DFT results

| Compound | Space group | Case | Theory | Remark | Result | measured |
|---|---|---|---|---|---|---|
| (401) As1 In1 Se1 surface | Pnma | - | r²SCAN+rVV10 | - | E_surf 0.62 J/m2 | - |
| Cu2ZnIn2S5 | Cm | - | AMSET without the carriers' screening of phonons (r²SCAN's bands fitted to HSE06's, with spin-orbit coupling) | - | AMSET-calculated electron mobility μ_e at 600 K 159 cm² V⁻¹ s⁻¹; n-type PF_max at 600 K calculated with AMSET 5.9 μW/(cm K²); n-type Seebeck coefficient S (10¹⁹ cm⁻³, 600 K, AMSET) -177 μV K⁻¹; peak n-type ZT at 600 K with an assumed lattice thermal conductivity 0.29; μ_e (AMSET, 600 K, second-best axis) 157 cm² V⁻¹ s⁻¹; intrinsic electron–polar-phonon scattering rate at 600 K 54.2 per ps | - |
| (11-20) Fe2 Ga3 surface | P-3m1 | - | DFT (r2SCAN) | - | E_surf 1.35 J/m2 | - |
| (130) Mg2 Pd1 Sr1 surface | Cmcm | - | r²SCAN+rVV10 | - | E_surf 0.82 J/m2 | - |
| HfZr5Si4 | P4/m | - | DFT (r2SCAN) | - | average volume per atom 18.6 A^3/atom | - |
| Pr3GaSe2 | Immm | - | DFT (r2SCAN) | 4f moments left out | net magnetization 0.00 μ_B/atom | - |
| tetragonal AgGaS₂ | - | - | r²SCANh | - | net magnetization 0.00 μ_B/atom | - |
| TaRhSi | Pnma | - | DFT (r2SCAN) | - | ρ 11.92 g/cm³; energy relative to the most stable decomposition products -150 meV/atom; crystal binding energy relative to isolated atoms 6.91 eV/atom; density of states at the Fermi level 0.17 per eV per atom | - |
| C4 Hf1 Ta3 | Pm-3m | - | DFT (r2SCAN) | - | spin polarization of the current (negative for minority spin) 0.00 %; minimum plasma energy ħω_p over all directions 7.35 eV; highest Drude plasma frequency along any direction 7.35 eV; ρλ figure of merit 8.5 10⁻¹⁶ Ω m²; ρλ along the best axis 8.5 10⁻¹⁶ Ω m²; ρλ along the worst axis 8.5 10⁻¹⁶ Ω m² | - |
| Ti2SbP | P63/mmc | - | DFT (r2SCAN) | - | spectral bandwidth of optical hyperbolicity 0.00 eV; C* (CIE L*C*h) 7; CIELAB lightness 72; colour coordinate a* 4; color coordinate b* -6; minimum plasma energy over polarizations 2.31 eV | - |
| FeBi2 | I4/mcm | - | DFT (r2SCAN) | - | average volume per atom 23.8 A^3/atom | - |
| Ag1 C3 Ti4 | P6₃/mmc | - | DFT (r2SCAN) | the magnetic order is undecided | net magnetization 0.03 μ_B/atom | - |
| V2GeC | P63/mmc | - | DFT (r2SCAN) | - | shear modulus 108 GPa; tensile modulus 273 GPa | - |
| Pt2ZrSn | Fm-3m | - | DFT (r2SCAN) | - | theoretical VBM–CBM gap 0.00 eV | - |
| Na3 O4 Sb1 | P2/c | - | DD-r²SCANH with spin-orbit coupling | - | minimum direct energy gap less the fundamental gap with the dielectric-dependent hybrid DD-r²SCANH 0.03 eV | - |
| Al2 Ga4 O9 | P-3c1 | - | an independent-particle absorption spectrum (r²SCAN, shifted to HSE06's gap) | - | theoretical absorption onset relative to the band gap 0.17 eV; birefringence value (Δn) at λ = 589 nm 0.025; refractive index n (λ = 589 nm) 1.87 | - |
| Ga2 Si1 Te1 | I-42d | - | DFT (r2SCAN) | - | ρ 4.75 g/cm³; energy relative to the most stable decomposition products 24 meV/atom; crystal binding energy relative to isolated atoms 3.35 eV/atom | - |
| CaSnO3 | R-3 | temperature: 300, mass of: Ca, mass: 65.4 | Boltzmann equation in r²SCAN, with Ca's mass set to 65.4 | - | Tr(κ_ph)/3 at T = 300 K from the phonon Boltzmann equation at the r2SCAN level, with one atomic species assigned a different mass 11.58 W/mK; lattice thermal conductivity along the most conductive direction at 300 K (BTE, r2SCAN, atomic mass of one element changed) 12.79 W/mK; κ_lat along the lowest-conductivity axis (T = 300 K, BTE, r²SCAN, mass of one atomic species changed) 9.14 W/mK; lattice thermal conductivity anisotropy κ_max/κ_min at 300 K with one element's mass changed (BTE, r2SCAN) 1.40; mean phonon thermal conductivity of the isotopically pure crystal at 300 K from the Boltzmann transport equation in r2SCAN, with the mass of one element altered 11.75 W/mK; mean phonon Γ/ω at 300 K (r2SCAN BTE, atomic mass of one species altered) 1.52 % | - |
| Be13 Mg1 | Fm-3c | - | DFT (r2SCAN) | - | net magnetization 0.00 μ_B/atom | - |
| C1 La5 S4 | I4/m | - | r²SCAN, with independent particles | - | 365 nm k value of the film 0.74; n (film, λ = 365 nm) 2.22 | - |
| FeSi-type OsSi | - | - | r²SCAN, at 300 K with vibrations | - | r2SCAN volume at 300 K including vibrational effects 13.53 A^3/atom | volume 13.22 Å³/atom (diffraction) |
| MnFe5 | Cmmm | - | DFT (r2SCAN) | - | largest local moment 3.45 μB; spontaneous magnetization 2.68 T; spin polarization ratio at the Fermi energy (absolute value) 67 %; energy by which FM order is favored over the best competing order 25 meV per magnetic atom | - |
| Ni1 Pd2 Te2 | Ibam | - | DFT (PBEsol) | - | bulk elastic modulus 115 GPa | - |
| Al1 Na1 S4 Zn2 | I-42m | - | DFT (r2SCAN) | - | formation energy per atom -1.16 eV/atom | - |